Computed values

[PW91] Ni₃Pd [Cmmm], +1% strain along [001], no Poisson relaxation: net moment = 0.59 μB per atom [experiment: unstrained Ni0.75Pd0.25 (alloy, Fm-3m): saturation moment per atom 0.59 μB]
[revPBE] Ni₂Ge₃ [P3̄m1]: volume = 15.6 Å³ per atom
[GGA-PBEsol] ordered RbCaAs₀.₅Sb₀.₅ [P4mm]: elastic constant C33 = 32.63 GPa, elastic constant C44 = 6.87 GPa, Poisson's ratio (Hill average) = 0.277, longitudinal speed of sound in a polycrystal = 3.222 km/s, transverse speed of sound in a polycrystal = 1.789 km/s, elastic Debye temperature = 178.2 K
[GGA-PBEsol] FeMn₂O₆, 2D sheet (remark: not the ground state): density of states within about 0.2 eV of the Fermi level = 0.599 states/eV per atom, spin polarisation near the Fermi level = -99.98 %, largest spin moment on one atom = 2.736 μB
[GGA-PBE] CoFe [Cmmm]: energy of formation = -0.01 eV per atom
[PET-OMAD-S+D3(BJ) (machine-learned potential)] wurtzite indium phosphide [P6₃mc]: energy of formation = -0.15 eV per atom [experiment: InP (F-43m): formation enthalpy -0.46 eV/atom (298 K)]
[GGA-PBE] alpha-sodium disulfide, -3% uniaxial deformation along [11̄00]: mean transverse strain = 0.753 %
[GGA-PBE] VHf₂ [P3̄m1], at 1 GPa: calculated band gap = 0.00 eV